Compound  Symmetry  System  measured  Method  Remark  Volume [Å³/atom]
TaTiN  P4/nmm  -0.5% (100) biaxial strain  -  GGA-PBE  -  12.7
TlBiS2  R-3m  at 4 GPa  TlBiS2 (R-3m) at ambient pressure: volume 26.59 Å³/atom (295 K, diffraction)  r2SCAN meta-GGA  -  25.4
Au2Ga2S3Se  Pm  -  -  GGA-PBE  -  19.4
Si₃CGe₂  P3m1  -4.5% (0001) biaxial strain  -  SevenNet-0 (machine-learned potential)  doubtful: it relaxed to a cell whose proportions differ from the given one's by over 8%  16.3